formula  symmetry  case  functional  remark  result  measured
ZnNiCo<sub>4</sub>S<sub>8</sub>  F-43m, #216  -  DFT-PBE  -  atomic volume 15 Å³ per atom  -
ordered Al<sub>0.25</sub>In<sub>0.75</sub>As  P-43m, #215  -  r2SCANh  -  calculated minimum vertical band gap 0.973 eV  -
ordered Ta<sub>0.5</sub>Nb<sub>0.5</sub>Si  R-3m, #166  -  MACE-MPA-0 (machine-learned potential)  -  lowest optical-branch frequency at the BZ center (negative for an imaginary mode) 124.7 cm-1  -
ordered CdTe<sub>0.25</sub>Se<sub>0.75</sub>  P-43m, #215  with the lattice vectors of Hg<sub>4</sub>TeSe<sub>3</sub>  PBEsol+D3  -  calculated minimum vertical band gap 0.564 eV  -
In<sub>2</sub>GaAs<sub>2</sub>Sb  Imm2, #44  (001) biaxial strain, ε = +1.5%  MACE-MPA-0 (machine-learned potential)  -  strain energy E<sub>s</sub> 2.216 meV atom⁻¹; mean in-plane stress σ<sub>∥</sub> (positive = tensile) 0.784 GPa  -
HfSn<sub>3</sub>O<sub>8</sub>  Pmmm, #47  at 3 GPa  DFT-PBEsol  -  hole conductivity effective mass (directional harmonic mean) 0.965 m0  -
OsSbS  P21/c  on the lattice of FeSbS  hybrid DFT (HSE06)  -  calculated band gap E<sub>g</sub> 2.1 eV  unstrained OsSbS (P21/c): band gap = 1.2 eV (powder, 300 K, handbook value)
Mn6PbGe  P4/mmm  -  PET-OMat-S (machine-learned potential)  not the ground state  atomic volume 13 Å³ per atom  -